Calculated properties

Within SevenNet-0 (machine-learned potential), PdZr3Ni2Si3 (space group P3m1) is found to have a c$_{44}$ of 35.77 GPa, a polycrystalline Poisson's ratio ν (Hill average) of 0.428, a longitudinal sound speed in the polycrystalline material of 5.199 km s⁻¹, a polycrystalline transverse sound velocity of 1.844 km s⁻¹ and a Debye temperature from elastic constants of 239.2 K.

Within DFT-PBEsol, VSi$_4$C$_5$ (space group No. 44) (on the lattice of NbSi4C5) is found to have a net magnetic moment μ of 0.10 μ_B/atom.

Within r2SCAN+rVV10, ordered W$_{0.25}$Mo$_{0.75}$Te$_2$ (space group No. 187) (+2% uniaxial strain along [1-100]) is found to have a calculated band gap of 0.77 eV.

Within PBE+U, EuGdBr$_5$ (space group No. 15) is found to have a volume of 30.1 Å^3/atom.

Within DFT-PBE, C1b MnPtSb is found to have a volume of 20.1 Å^3/atom. Experiment gives it a volume of 19.86 Å³/atom (diffraction).

Within DFT (LDA), Pt$_5$SSe$_5$Te$_4$ (space group No. 156) (remark: doubtful: the average over energy may be far from the value at the Fermi level itself, and can even change the other way) is found to have a density of states within about 0.4 eV of the Fermi energy of 0.331 states/eV per atom.

FeCo$_2$CSn (space group No. 123) (+0.75% biaxial strain in the (001) plane) was studied in DFT-PBE (remark: doubtful), where its net magnetic moment μ equals 0.52 μ_B/atom.

Within DFT-PBE, ordered SnS$_{0.2}$Te$_{0.8}$ (space group No. 139) (+1% biaxial strain in the (001) plane) is found to have a volume of 32.1 Å^3/atom.

Within PET-OMat-S+D3(BJ) (machine-learned potential), ordered Na$_{0.75}$Li$_{0.25}$Ge (space group No. 62) is found to have a formation energy of -0.22 eV/atom.

Within DFT-PBEsol, NiCuAl (space group No. 119) is found to have a density of states within about 0.2 eV of the Fermi energy of 0.556 states/eV per atom and an avg. Fermi velocity v$_F$ of 6.915 10⁵ m/s.

Au$_3$Ge (space group No. 225) (at 10 GPa) was studied in DFT-r2SCAN, where its unit-cell parameter a equals 6.444 angstrom, its density equals 16.47 g cm⁻³, its average nearest-neighbor distance equals 2.791 angstrom, its smallest first-neighbour distance of germanium equals 2.791 angstrom, its longest Ge bond length in the first coordination shell equals 2.791 angstrom and its volumetric change equals -6.368 %.

Within DFT-PBEsol, Cd$_2$ZnSeTe$_2$ (space group No. 156) is found to have an incompressibility of 46 GPa.